Ag1 Al1 O2 [I-42d] by a calculation of effective masses (r2SCAN on HSE06's structure, without spin-orbit coupling) -> mean hole mass in r2SCAN 3.14 mₑ, density-of-states mass of the electrons 0.37 mₑ, electron mass in the lightest direction 0.37 mₑ, electron mass in the heaviest direction 0.40 mₑ, electrons' distance to the next band at their edge 4.76 eV, density-of-states mass of the holes 12.21 mₑ
cubic perovskite CsCaF3 by r2SCAN+rVV10 -> highest vibration at Γ, without the longitudinal shift 388 cm⁻¹, frequency of the strongest infrared line 388 cm⁻¹, share of the strongest infrared line in the strength of all 56 %, strength of the strongest infrared line 668 km/mol per formula unit, strength per volume of all the infrared lines 13.28 km/mol per Å³
AlB2-type ZrB2 [P6/mmm] by r2SCAN, Reuss's bound at 300 K -> Reuss bulk modulus at 300 K by r2SCAN 234 GPa [experiment: bulk modulus 218 GPa]
6R-PbI2 [R-3m] by rev-vdW-DF2 -> volume 42.8 Å³/atom [experiment: volume 41.84 Å³/atom (diffraction)]